{"formula": "K2HgIBr3", "sg": "P21", "xc": "r2SCAN+rVV10", "heat of formation [eV atom⁻¹]": -1.3}
{"formula": "L12 YPt3", "sg": "Pm-3m", "xc": "r2SCAN", "heat of formation [eV atom⁻¹]": -1.1, "experiment": "formation enthalpy -347.6 kJ/mol (direct synthesis calorimetry)"}
{"formula": "monoclinic VNbBr₂Cl₂", "sg": "P2/c", "xc": "r2SCAN+U+rVV10", "heat of formation [eV atom⁻¹]": -1.1}
{"formula": "orthorhombic Mo₂SmSiC", "sg": "Cmcm", "xc": "PBE", "heat of formation [eV atom⁻¹]": -0.4}
{"formula": "hexagonal Na₂Se₂", "sg": "P6₃/mmc", "xc": "r2SCAN", "heat of formation [eV atom⁻¹]": -1.0, "experiment": "formation enthalpy -193.9 kJ/mol for NaSe (reaction calorimetry in liquid ammonia)"}
{"formula": "tetragonal Zn₂Ba₂Sb₃As", "sg": "P4mm", "xc": "r2SCAN+rVV10", "heat of formation [eV atom⁻¹]": -0.8}
{"formula": "hexagonal AuMg₃", "sg": "P6₃/mmc", "xc": "PBEsol", "heat of formation [eV atom⁻¹]": -0.4}
{"formula": "B2 ScPt", "sg": "Pm-3m", "xc": "PBE", "heat of formation [eV atom⁻¹]": -1.2, "experiment": "formation enthalpy -209.6 kJ/mol"}